Compound, Symmetry, Case, Method, Remark, Result, measured
corundum-type In2O3, R-3c, "Cu substituting for In, 25% Cu", HSE, -, unit-cell parameter a 5.362 Å; unit cell dimension c 14.21 Å; mean dopant–neighbour distance over the 6 closest atoms 2.016 Å; relative change in volume per atom -7.006 %, -
In1 Ir2 Si1 Sr2, P4mm, "Ir_In⁰, 24-atom simulation cell", rev-vdW-DF2, "doubtful: the average over energy may be far from the value at the Fermi level itself, and can even change the other way", density of states within about 0.4 eV of the Fermi energy 0.446 states/eV per atom, -
B2 Hf1 Ni2, I4/mmm, -, r²SCAN, -, density of states within about 0.2 eV of the Fermi energy 0.511 states/eV per atom, -
Cu5 Ni1 Pt4, -, "(100)-oriented film, thickness ≈ 13 Å, indices referred to the ordered cell, Co substituted for the outermost Cu", r²SCAN, -, net magnetization 0.40 μ_B/atom, -
Hf2 La2 O5 Se2, I4/mmm, -, N12, -, hole effective mass (harmonic mean over directions) 0.615 m₀, -
Ba1 Ga4 O7, C2/c, "V_O⁰ (site 4 of 4), 24-atom simulation cell", HSE, -, average outward movement of the atoms coordinating the defect site -0.163 Å; maximum displacement of a host atom from its unrelaxed position 0.213 Å, -
B3 lithium chloride, -, "V_Cl⁰, 54-atom simulation cell", r2SCAN+D3(BJ), -, total magnetization of the cell 1 μ_B; largest on-site spin moment 0.040 μ_B, -
Al1 Cu2 Rh1 Ti2, I4/mmm, -, rMS-RPBEl, -, density of states within about 0.4 eV of the Fermi energy 0.794 states/eV per atom, -
Mg4IrCu2, -, "(0001) film, about 14 Å thick (on the ordered crystal's own axes), with Al for the outermost Mg", HSE, -, calculated band gap 0.00 eV, -
AuAg3In, R3m, "(11-20) surface, 10.4 Å film", vdW-DF2, -, workfunction 4.55 eV, -
orthorhombic silicon(IV) selenide, -, "Mg_Si, 1/12 substitution", r2SCAN+D3(BJ), -, substitutional energy 0.89 eV, -
plutonium(III) iodide (PuI3), Cmcm, "two-dimensional crystal, 2L", MVS, -, net magnetization 1.25 μ_B/atom, -
high-temperature barium metasilicate, -, "(001) surface plane, 6.2 Å slab", HSE, -, ionisation energy 5.97 eV, -
Nb2 O8 Ti1 V1, Cmmm, "(100) surface plane, 9.9 Å slab", HSE, -, density of states within about 0.2 eV of the Fermi energy 0.097 states/eV per atom; spin polarization near E_F 99.76 %; largest on-site spin moment 2.180 μ_B, -
S2 Sb1 Sn1 Y4, P2/m, -, LDA, -, ΔH_f -1.66 eV/atom, -
Cu1 Pt3, R-3m, "(11-20) surface plane, 4.1 Å slab", optPBE-vdW, -, workfunction 5.37 eV, -
B6 Co4 O13, I-43m, "Bi_Co, 1/8 substitution", r²SCAN, not the ground state, total magnetization of the cell 20 μ_B; largest on-site spin moment 2.569 μ_B, -
beta-magnesium molybdate, -, "Ga_Mg (site 2 of 2), Ga doping level: 12.5%", HISS, -, calculated widest gap in the density of states around E_F 3.363 eV; calculated energy gap between occupied and unoccupied states 2.318 eV; total magnetization of the cell 1 μ_B, "undoped MgMoO4 (C2/m): band gap = 4.97 eV (single crystal, optical absorption edge)"
As1 I1 Te1, P21/m, -, r2SCAN+rVV10+SOC, doubtful: it includes the strain energy of another functional's geometry, ΔH_f -0.25 eV/atom, -
Al1 As4 B1 Ga2, Cm, "(010) surface plane, 3.8 Å slab", HSE, -, electron affinity 3.60 eV, -
Ca2Pt2In3Ga, Cm, "Y substituting for Ca (next to 3 Ga, 7 In and 3 Pt), 1 in 8", GGA-PBEsol, -, density of states within about 0.4 eV of the Fermi energy 0.421 states/eV per atom, -
Ga1 Sb3 Zr2, P-4m2, "Zn_Ga, 1/4 substitution", r²SCAN, -, unit-cell parameter a 3.933 Å; unit cell dimension c 8.761 Å; mean dopant–neighbour distance over the 8 closest atoms 2.902 Å; relative change in volume per atom -0.033 %, -
Sr3MnN3, Cmcm, "neutral N vacancy (site 2 of 2), 28-atom cell, from the pure elements", r²SCAN, -, E_f 2.78 eV, -
Cu1 Pt1 Zr4, P4/mmm, "Al_Pt, 1/4 substitution", r²SCAN, -, substitutional energy 1.83 eV, -